Calculated properties

formula; symmetry; system; theory; remark; result; expt.
hexagonal yttrium indium oxide; P6_3cm; -; r2SCANh; -; "unit-cell edge length a 6.271 Å; cell length c 12.250 Å"; a = 6.26, c = 12.249 Å (hexagonal YMnO3 type)
AsI3; R-3; on the r2SCAN+rVV10 structure; HSE06 with spin-orbit coupling; -; computed smallest direct band-gap energy Eg,dir 2.63 eV; -
K2Cd(CN)4; Fd-3m; -; B3LYP; -; cell volume per atom 25.4 A^3/atom; volume = 24.06 Å³/atom (diffraction)
monoclinic CaTe2O5; P2_1/c; geometry from r2SCAN plus rVV10 nonlocal correlation; DFT (r2SCAN); -; high-frequency relative permittivity 3.66; -
orthorhombic Zn2Ca; Imma; -; hybrid DFT (HSE06); -; "unit-cell edge length a 4.620 Å; b lattice parameter 7.401 Å; cell length c 7.628 Å"; a = 4.591, b = 7.337, c = 7.667 Å (on the paper's own axes)
orthorhombic strontium plumbate; -; -; revPBE+D3; -; formation energy -1.75 eV per atom; formation enthalpy = -949.4 kJ/mol (powder, 298.15 K, isoperibol solution calorimetry in 6M HCl)
monoclinic tetrahydroxydiboron; P2_1/c; -; hybrid DFT (HSE06); -; "unit-cell edge length a 8.819 Å; b lattice parameter 7.652 Å; cell length c 8.107 Å; β 126.41 degrees"; -
rock-salt potassium iodide; -; -; hybrid DFT (HSE06); -; high-frequency relative permittivity 2.67; electronic permittivity = 2.69 (NaCl type)
hexagonal CrH; P63/mmc; -; PBE+U; -; "unit-cell edge length a 3.013 Å; cell length c 4.953 Å"; a = 2.727 Å (hcp)
Sc2Al; P63/mmc; -; PET-OMat (a learned potential that was trained on PBE), at its own relaxed structure and not DFT's; -; formation energy -0.35 eV per atom; -
orthorhombic ZnGd2BaO5; Pnma; -; r2SCAN+D4; -; local spin moment on Gd 6.86 Bohr magnetons; -
phenacite-type lithium tungstate; -; -; PBE+U; -; formation energy -2.38 eV per atom; formation enthalpy = -1603 kJ/mol
2D layered perovskite cesium antimony iodide; -; -; r2SCANh; -; formation energy -1.05 eV per atom; -
rock-salt EuTe; Fm-3m; -; rVV10; the same as without the splitting, since it is a metal in rVV10; highest Γ phonon frequency (with NAC) 114 cm^-1; EuTe (phase not stated): zone-centre LO phonon = 145 cm⁻¹ (1.8 K, resonant Raman scattering)
cubic Cu12Sb4S13; I-43m; -; DFT (PBE); -; net magnetic moment μ 0.00 Bohr magnetons per atom; -
AlNb4C3 MAX phase; -; -; LAK; -; "unit-cell edge length a 3.162 Å; cell length c 24.477 Å"; a = 3.13, c = 24.12 Å
alpha-FeP4; P21/c; -; rVV10; -; formation energy -0.34 eV per atom; -
tetragonal bismuth oxychloride; -; -; r2SCAN0; -; formation energy -1.34 eV per atom; formation enthalpy = -87.7 kcal/mol, or -1.27 eV/atom (298 K)
cubic lanthanum hexaboride; Pm-3m; -; BLYP; -; formation energy -0.56 eV per atom; formation enthalpy = -400.4 kJ/mol, or -0.5928 eV/atom (298 K, solution calorimetry in Pt)
orthorhombic lanthanum sulfide; Pnma; -; optB88-vdW; -; computed smallest direct band-gap energy Eg,dir 1.06 eV; La2S3 (γ, Th3P4-defect structure, I-43d): optical gap = 2.9 eV
hexagonal uranium diboride; P6/mmm; -; PBE0; -; formation energy -0.72 eV per atom; formation enthalpy = -164.43 kJ/mol (298 K)
monoclinic Tl2TeI6; P2_1/c; -; optB86b-vdW; -; formation energy -0.38 eV per atom; -
chalcopyrite silver aluminum telluride; -; -; optB88-vdW; -; cell volume per atom 31.2 A^3/atom; volume = 29.31 Å³/atom (diffraction)
cubic cerium hexaboride; Pm-3m; -; r2SCAN+D3; -; formation energy -0.58 eV per atom; formation enthalpy = -351.6 kJ/mol (298 K)